First-principles data

According to PBEsol, BaCsCl3 (P4/mbm, No. 127) has a density ρ of 3.242 g/cc, a ⟨dNN⟩ of 3.101 Å, a cell parameter a of 8.032 Å, a unit cell dimension c of 5.980 Å and a mean Ba-site bond distance (CN = 6) of 2.994 Å. At the PBEsol level, Sr2RbO6I (R-3, No. 148) shows a bulk modulus of 55 GPa. According to r²SCAN, monocalcium gallate (Fd-3m, No. 227) has a max. Γ phonon freq. (computed cell) of 709.2 cm^-1. According to r²SCAN, Rh3Ta4 (P6/mmm, No. 191) has a formation energy of -0.4 eV per atom. According to SCAN, lithium niobate-type magnesium metatitanate (uniaxially strained by -1% along [0001]) has a computed minimum direct energy gap of 4.023 eV. Experiment gives unstrained MgTiO3 (geikielite, R-3) a band gap of 3.7 eV. According to r²SCAN, Fe5Pb (P-3m1) (remark: without LO-TO splitting) has a highest-frequency Γ mode without LO–TO splitting of 271 cm^-1. According to MACE-MPA-0 (machine-learned potential), AgBa2As (Fm-3m, No. 225) has a longitudinal wave velocity of the polycrystalline aggregate of 2.792 km/s, a shear sound speed (polycrystalline) of 1.518 km/s and an elastic-constant Debye temperature TD of 155.7 K. At the HSE06 level, BiSO (I4/mmm, No. 139) shows a computed band gap of 1.1 eV. According to HISS, Sr5LaMg2Ag4 (I4/mmm) has an electronic density of states near the Fermi level (within about 0.4 eV) of 0.707 states/eV per atom. At the PBEsol level, CuAsS (P-3m1, No. 164) shows an elastic stiffness constant C33 of 172.3 GPa, an elastic stiffness constant C44 of 26.38 GPa, a ν_VRH of 0.368, a longitudinal wave velocity of the polycrystalline aggregate of 4.752 km/s, a shear sound speed (polycrystalline) of 2.173 km/s and an elastic-constant Debye temperature TD of 274.2 K. At the EAM (force field) level, Pd3Pt2 (I4/mmm, No. 139) shows an average volume per atom of 15 A^3/atom. At the HSE06 level, LuBaO6I (P312, No. 149) (+3% (0001) biaxial strain) shows an out-of-plane strain normal to (0001) of -2.914 %. According to MACE-MPA-0 (machine-learned potential), anti-K2NiF4-type Sr4Sb2O has a bulk modulus of 41 GPa. According to PBEsol, TiV6Ga (Amm2) (remark: without LO-TO splitting) has a highest-frequency Γ mode without LO–TO splitting of 314 cm^-1. According to r²SCAN, BiLuO3 (R-3, No. 148) has an average volume per atom of 15 A^3/atom. At the r2SCAN-L level, ZnCd6Se7 (R3m, No. 160) (remark: doubtful: it includes the strain energy of another functional's geometry) shows a formation energy of -0.7 eV per atom. At the SG4 level, LaLu3O6 (Pmn21) shows a computed minimum direct energy gap of 2.391 eV. At the rev-vdW-DF2 level, AgCdAu6 (Cmmm, No. 65) (remark: doubtful: it includes the strain energy of another functional's geometry) shows a formation energy of -0.1 eV per atom. According to vdW-DF2, YLaLiC3O9F (P3m1, No. 156) has a formation energy of -2.6 eV per atom. At the r²SCAN level, ZnCuY2P2O2 (P-4m2, No. 115) (using the Y2CuZnAs2O2 cell parameters) shows a lowest zone-center optical phonon frequency (negative if imaginary) of 34.59 cm^-1. At the PBEsol level, Sr2ZrPdO6 (Fm-3m) shows a Hill-averaged shear modulus GH of 91.92 GPa, a Young's modulus (Voigt–Reuss–Hill average) of 234.2 GPa, an elastic stiffness constant C11 of 360.4 GPa, an elastic stiffness constant C12 of 78.70 GPa, an elastic stiffness constant C44 of 68.62 GPa and a max. Γ phonon freq. (computed cell) of 820.4 cm^-1. At the r²SCAN level, Ca4CsP2As (P4/mmm, No. 123) shows a hole conductivity effective mass (directional harmonic mean) of 0.590 m_e. According to rev-vdW-DF2, Na2KBN2 (I4/mmm, No. 139) has an average volume per atom of 15 A^3/atom. At the PBEsol level, RuCoNiAl3 (P4mm) (+1% biaxial strain in the (001) plane) shows a strain energy of 2.558 meV/atom and an avg. in-plane stress (+ = tension) of 3.307 GPa. At the PET-MAD-S 1.6 (machine-learned potential) level, KBeP (P-6m2) shows an average volume per atom of 21 A^3/atom. According to PET-OMAD-S (machine-learned potential), BAl4As4Sb (Imm2, No. 44) (remark: without LO-TO splitting) has a highest-frequency Γ mode without LO–TO splitting of 548 cm^-1. At the r²SCAN level, AlZn3 (C2/m, No. 12) (-1% (010) biaxial strain) shows an electronic density of states near the Fermi level (within about 0.2 eV) of 0.260 states/eV per atom and an average Fermi velocity of 14.06 10⁵ m/s. According to HSE06, titania (Pnma, No. 62) has a computed minimum direct energy gap of 4.069 eV. In the lab, TiO2 (anatase, I41/amd) shows a smallest direct gap of 3.98 eV (experiment quoted from earlier work). At the HISS level, full-Heusler AlFeCo2 shows a computed band gap of 0.0 eV. At the HSE06 level, CsZnSb (P-6m2) shows an elastic-constant Debye temperature TD of 187.3 K. According to r²SCAN, Rb2H2SSe (Pm, No. 6) has a computed minimum direct energy gap of 3.378 eV. According to PBEsol, Mg5S2Te3 (I-4m2) has a formation energy of -1.0 eV per atom.